First-principles data

formula, symmetry, measured, method, V/N [Å³/atom]
INaNiO₆, "P312, #149", -, r2SCAN meta-GGA, 12.2
CuOSeTb, "P4/nmm, #129", -, r2SCAN meta-GGA, 16.4
AsCdPSi, "I2₁2₁2₁, #24", -, r2SCAN meta-GGA, 22.5
In-Bi compound In₂Bi, "P6₃/mmc, #194", -, r2SCAN+rVV10, 28.3
C₃Ge₃InN, "Pm, #6", -, r2SCAN meta-GGA, 12.7
barium bismuth scandium oxide Ba₂BiScO₆, "Fm3̄m, #225", -, r2SCANh, 14.6
lanthanum cadmium germanide La₂CdGe₃, "Pnma, #62", -, r2SCAN meta-GGA, 25.2
double perovskite lanthanum zinc titanate, -, volume 12.33 Å³/atom (diffraction), r2SCAN meta-GGA, 12.4
nitrosyl chloride, "P2₁/c, #14", -, optB86b-vdW, 18.8
zirconium tin oxide ZrSn₂O₆, "P4₂/mnm, #136", -, r2SCAN meta-GGA, 12.4
rhodium tin antimonide Rh₂SnSb, "Pmc2₁, #26", -, r2SCAN meta-GGA, 18.6
CdCu₂GeS₃Te, "Cm, #8", -, r2SCAN meta-GGA, 21.8
lithium tantalum oxide Li₇TaO₆, "P1, #1", -, r2SCAN meta-GGA, 8.9
potassium copper sulfide KCuS, "Pnma, #62", -, r2SCANh, 29.4
hafnium zirconium antimonide Hf₂ZrSb, "Cmcm, #63", -, r2SCAN meta-GGA, 22.5
Mg3Au2In, Pmc21, -, r2SCAN meta-GGA, 19.6
ilmenite-type MnO₃Zn, -, -, r2SCAN+rVV10, 9.6
zinc indium oxide Zn₄In₂O₇, "P6₃/mmc, #194", -, r2SCAN meta-GGA, 12.6
Ag2CuAsS4, I-4, -, r2SCAN+rVV10, 20.6
CoO₈P₂Sn, "P2₁/m, #11", -, r2SCAN+U, 11.9
copper magnesium aluminum oxide CuMg₁₄AlO₁₆, "Pmmm, #47", -, HSE06 hybrid DFT, 9.3
magnesium thiochromite, "C2/m, #12", -, r2SCAN meta-GGA, 17.8
Nb-Pd-In compound NbPd₆In, "P4/mmm, #123", -, r2SCAN meta-GGA, 15.7
As₃Cd₂PSi₂, "C2, #5", -, r2SCAN meta-GGA, 23.2